As measured, AlSb (F-43m) at ambient pressure has a volume of 28.86 Å³/atom (diffraction). We ran DFT-r2SCAN on AlSb (space group R-3m) (at 8 GPa) and found that its volume is 20.3 Å³/atom. When SiC7 (space group P-43m, no. 215) is calculated with DFT-PBE, the volume is 6.9 Å³/atom. When ordered HgTe0.5S0.5 (space group R-3m, no. 166) is calculated with CHGNet 0.3.0 (machine-learned potential), the volume is 25.6 Å³/atom. When YScO3 (space group R-3c, no. 167) (1.5 GPa) is calculated with DFT-PBEsol, the volume is 12.1 Å³/atom.